Calculations on Ge1 La1 Mn2 Si1 [I4mm, no. 107] (+0.5% (001) biaxial strain) with PET-OMat-S (machine-learned potential) yield an elastic strain energy of 0.402 meV per atom and a mean in-plane stress σ_∥ (positive = tensile) of 0.719 GPa.
Calculations on C13H6F3I2N [P2_12_12_1, no. 19] (at 2 GPa) with HSE06+D3 yield a calculated energy band gap of 2.9 eV.
Calculations on Rb2YBiS4 [P2/m] with r²SCAN yield a K_0 of 44 GPa.
Calculations on CaGaAsO [P63mc] with HISS yield a wavenumber of the lowest-lying optical phonon at the Brillouin zone centre (negative if imaginary) of 54.81 cm-1.
Calculations on Hf1 La6 Sc2 [C2/m, no. 12] (C2/m ordered phase, 67% dissimilar pairs) with GGA-PBEsol yield a formation energy of 0.1 eV/atom.
Calculations on C1 Cr2 Sc2 Si2 [C2/m, no. 12] with mBEEF (remark: doubtful: it includes the strain energy of another functional's geometry) yield a formation energy of -0.5 eV/atom.
With HSE06+D3(BJ), we obtain for C6HBr2N3O6 [C2, no. 5] (at 1.5 GPa) a wavenumber of the lowest-lying optical phonon at the Brillouin zone centre (negative if imaginary) of 46.77 cm-1.
Calculations on C7H5IO2 [P2_1, no. 4] with MS-PBEl (remark: doubtful) yield a reciprocal of the direction-averaged inverse hole effective mass of 2.432 m_0.
Calculations on Au6 In1 Sr2 [Fm-3m, no. 225] with r²SCAN-L (remark: doubtful) yield a mean density of states in a window of roughly ±0.2 eV centred on E_F of 0.236 states/eV per atom.
Experimentally, unstrained O1 Sn1 (P4/nmm) has a band gap of 0.7 eV. Calculations on O1 Sn1 [Pmn2_1, no. 31] (+3.6% [001]/[010] shear strain) with HSEsol yield a calculated energy band gap of 2.0 eV.
Calculations on As1 P3 S4 Sc8 [R-3m, no. 166] with HISS yield a V/N of 18 A^3/atom.
As measured, unstrained C1 Si1 (phase not stated) has an electron mass of 0.6 m_e (mean value). With GGA-PBEsol, we obtain for C1 Si1 [P3m1, no. 156] (under biaxial strain of +2% in the (11-20) plane, other dimensions fixed) an electron band mass of 0.35 m_0.
Calculations on Ni2 Ru1 Si5 Ti1 [P3m1, no. 156] with GGA-PBEsol yield a 589 nm reflectivity of 53.16 %, a real part of the complex refractive index at 589 nm of 3.715, an optical extinction coefficient at a wavelength of 589 nm of 3.081, a real part of the complex refractive index at 193 nm of 1.732 and an optical extinction coefficient at a wavelength of 193 nm of 2.651.
Calculations on In2Ga5P6Sb [R3m] with r²SCAN yield a V/N of 23 A^3/atom.
With r²SCAN, we obtain for Ag2 S2 Sn1 Te1 [Cmc2_1, no. 36] (uniaxial strain ∥ [100]: +0.5%) a calculated energy band gap of 0.5 eV.
Calculations on CrCl2 [P21] with DFT-LDA yield a net spin moment of 0.0 Bohr magnetons per atom.
Experiment gives unstrained Ag1 Al1 Te2 (chalcopyrite, I-42d) a band gap of 2.27 eV (300 K). Calculations on Ag1 Al1 Te2 [I-42d, no. 122] (+3% (100) biaxial strain) with HSEsol yield a calculated energy band gap of 1.9 eV.
With r²SCAN+rVV10, we obtain for Fe7 Ni1 [Fm-3m, no. 225] (remark: not the ground state) a calculated energy band gap of 0.0 eV.
With r²SCAN, we obtain for W2Ru7Ir [P3m1] a calculated energy band gap of 0.0 eV.
Calculations on Ba3 Fe1 O9 Sn2 [P-3m1, no. 164] with MS1 yield a mean density of states in a window of roughly ±0.4 eV centred on E_F of 0.094 states/eV per atom, a spin polarization near E_F of 96.68 % and a maximum local spin moment of 3.486 Bohr magnetons.
Calculations on CdSnAsSb [Cc] with GGA-PBEsol yield a formation energy of 0.0 eV/atom.
With PET-OMat-S (machine-learned potential), we obtain for La2Co3RuGe4 [P-4m2] a K_0 of 106 GPa.
With r²SCAN, we obtain for C3 Ta3 Ti1 W2 [P3m1, no. 156] a calculated energy band gap of 0.0 eV.
Calculations on InFeB2O6 [R-3] (spins parallel) with GGA-PBEsol yield a net spin moment of 0.5 Bohr magnetons per atom.
With r²SCAN+D3(BJ), we obtain for C6H2Ga2Cl2O4 [P-1] (-0.8% uniaxial strain along [100]) a V/N of 13 A^3/atom.
Calculations on Pd4CoNiIn6 [I4/mmm] with GGA-PBEsol yield a net spin moment of 0.1 Bohr magnetons per atom.
With HSE, we obtain for ordered Ba0.5Sr0.5In2O4 [P-31m, no. 162] a calculated smallest valence-to-conduction band gap at the same k-point of 2.777 eV.
With MS2, we obtain for ordered Mg0.2Cd0.8S0.8Te0.2 [I-4m2, no. 119] a reciprocal of the direction-averaged inverse hole effective mass of 0.578 m_0.
Calculations on Hf1 O3 [Cmcm, no. 63] (+1% (010) biaxial strain) with MS0 yield a calculated energy band gap of 4.0 eV.
With LMBJ, we obtain for ordered Al0.5In0.5SiTe3 [P312, no. 149] an electron band mass of 0.33 m_0.
Calculations on ScOBr [C2/m] (on the lattice of ScOI) with DFT-LDA yield a calculated energy band gap of 3.1 eV.
With r²SCAN+D3(BJ), we obtain for HfTiSn2Se2Te6 [P1] a formation energy of -0.6 eV/atom.